Crystal  Symmetry  System  Functional  Remark  Ionization potential (IP) [eV]  lab value
Pt2Se4Te2Ti  -  two-dimensional crystal  GGA-PBE  doubtful  4.64  -
Al2CTe  R3m  (11-20) surface, 11.0 Å film  GGA-PBE  -  4.59  -
ClMg2P  No. 156  (11-20) surface, 9.9 Å thick film  HSE06@PBE  -  5.54  -
zinc-blende InSb  F-43m  (110) surface, 9.4 Å film  PBE+D3  -  4.43  ionisation energy 4.77 eV (single crystal, (110) face, photoelectric threshold)
B1 barium monoxide  -  (001) surface, 8.4 Å thick film  r²SCAN  -  3.21  BaO (Fm-3m): ionisation energy 5 eV (photoemission threshold)
thallous fluoride  -  two-dimensional crystal  revPBE  -  5.64  -
ordered In0.2Ga0.8P  No. 8  (010) surface, 5.8 Å thick film  DFT-LDA  -  5.59  -
sodium metathioborate  No. 14  (010) surface, 8.2 Å thick film  DFT-LDA  -  5.11  -
orthorhombic tridymite (silicon dioxide)  No. 20  (110) surface, 13.1 Å thick film  HSE06@PBE  -  8.26  SiO2 (amorphous): ionisation energy 9.4 eV
baddeleyite titania  -  (001) surface, 7.5 Å thick film  WC  -  7.57  TiO2 (P42/mnm): ionisation energy 7.57 eV (single crystal, (001) face, UPS work function plus XPS valence-band edge)
CrGeTe3  No. 148  two-dimensional crystal, layer count 1  HSE  -  5.16  -
CdHgSSe  R3m  (11-20) surface, 6.5 Å film  GGA-PBE  -  5.60  -
HfO4Sn  No. 65  (100) surface, 16.9 Å thick film  GGA-PBEsol  -  7.39  -
B2AsSb  R3m  (11-20) surface, 7.1 Å film  RPBE  -  4.72  -
orthorhombic lead difluoride  -  (001) surface, 11.7 Å thick film  GGA-PBE  -  6.52  -
Al4As2GaP3  No. 44  (100) surface, 4.0 Å thick film  GGA-PBE  -  5.78  -
strontium bromide  No. 62  (100) surface, 11.5 Å thick film  GGA-PBEsol  -  7.09  -
NaCrS2  P-3m1  (11-20) surface, 7.0 Å film  GGA-PBEsol  -  4.11  -
AsP  No. 160  (11-20) surface, 9.1 Å thick film  PBE+D3(BJ)  -  4.91  -
SSeW  No. 156  two-dimensional crystal, 4-layer  r²SCAN+D3(BJ)  doubtful  3.48  -
Bi2S3Sb2Te3  -  two-dimensional crystal  RPBE+D3  -  5.32  -
SSe2Sn3  No. 164  (10-10) surface, 7.2 Å thick film  LAK  -  5.06  -
ilmenite-type LN  No. 148  (10-11) surface, 13.0 Å thick film  vdW-DF2  -  7.67  -
tetragonal silver indium diselenide  -  (110) surface, 6.4 Å thick film  r²SCAN  -  5.90  -